Computed values

ZrTiSi4 (#38) by DFT-PBEsol => formation energy -0.71 eV per atom
cubic Laves phase SrAl2, neutral strontium-on-aluminum antisite (SrAl), 48-atom cell, Sr-rich by DFT (r2SCAN) (remark: doubtful) => E_f 1.07 eV
LiCd (Fd-3m), (311) surface, 7.8 Å film by SCAN (remark: doubtful: it includes the strain energy of another functional's geometry) => γ_surf 0.82 J/m^2
PbCdSnTe3 (P3m1) by PET-MAD-S 1.6 (machine-learned potential) => lowest optical phonon frequency at Γ (imaginary shown as negative) 25.90 cm^-1
L10 NiFe (#123), (110) facet, 3.5 Å film by RPBE => electron work function 4.45 eV
In2GaP2Bi (P3m1), Se substituting for P (next to 1 Ga and 3 In), under -1% of biaxial strain in the (0001) plane (on the ordered crystal's own axes), 25% Se by LDA (VWN) => electronic density of states near the Fermi level (within about 0.4 eV) 0.253 states/eV per atom
HfZrO4 (Cmmm), neutral Hf vacancy, 24-atom cell, from the pure elements by DFT (r2SCAN) (remark: doubtful: it includes the strain energy of another functional's geometry) => E_f 18.36 eV
orthorhombic NiGe by DFT-PBE => atomic volume 14.0 A^3/atom; vs measured: volume = 13.40 Å³/atom (diffraction)
Mg2ZnCl6 (#12), 2D sheet, 2 layers by HSE06@PBE => calculated bandgap 6.37 eV
WMoO4 (Cm), sheet, 3 layers by PBE+D3(BJ) => cleavage energy 0.49 J/m^2
ZnSn3O4 (#107) by r2SCAN+D3(BJ) => calculated minimum direct band gap 2.224 eV
alpha-quartz SiO2 (#154) by GLLB-SC => calculated minimum direct band gap 10.04 eV; vs measured: SiO2 (P42/mnm): optical gap = 8.75 eV (single crystal, 290 K, optical absorption threshold)